Simulation summary

Within MACE-MPA-0 (machine-learned potential), NiZrSi2 in #63 is found to have a ΔEf of -0.75 eV/atom. IrGe in Pnma was studied in r2SCAN+D3(BJ), where its ΔEf equals -0.34 eV/atom. When it is measured, the formation enthalpy is -66.2 kJ/mol (by direct synthesis calorimetry). Within PBEsol, HfTi3Mo2C4N2 in C2 is found to have a ΔEf of -0.94 eV/atom. Fe2RuCaBa2O9 in #164 was studied in r2SCAN, where its ΔEf equals -2.16 eV/atom. Within PBEsol, BaSr3Rh2H10 in Pmm2 is found to have a ΔEf of -0.60 eV/atom. Sn2Cu in #225 was studied in HSE06 (remark: doubtful: it includes the strain energy of another functional's geometry), where its ΔEf equals 0.06 eV/atom. Within PET-OMat-S (machine-learned potential), In4Al5GaAs8Bi2 in C2 is found to have a ΔEf of -0.23 eV/atom. SnAu2Sb in #160 was studied in r2SCAN, where its ΔEf equals -0.02 eV/atom. Within HSE06, HfIr8 in I4/mmm (remark: doubtful: it includes the strain energy of another functional's geometry) is found to have a ΔEf of -0.29 eV/atom. Within PBEsol, Al3Ga3Zn2 in #71 is found to have a ΔEf of 0.03 eV/atom. Within HSE06, Ta5Ti6NbAl12 in I4/mmm (remark: doubtful: it includes the strain energy of another functional's geometry) is found to have a ΔEf of -0.38 eV/atom. Bi2Sn2Ca in #166 was studied in PBEsol, where its ΔEf equals -0.30 eV/atom. ScTi2PtN in I4/mcm was studied in r2SCAN, where its ΔEf equals -1.45 eV/atom. Within LDA, GaInCdGeN4 in #82 (remark: doubtful: it includes the strain energy of another functional's geometry) is found to have a ΔEf of -0.32 eV/atom. pentacopper silicide in #189 was studied in vdW-DF3-opt2 (remark: doubtful: it includes the strain energy of another functional's geometry), where its ΔEf equals -0.05 eV/atom. Within LDA, CuSc5Se8 in #216 (remark: doubtful: it includes the strain energy of another functional's geometry) is found to have a ΔEf of -1.55 eV/atom.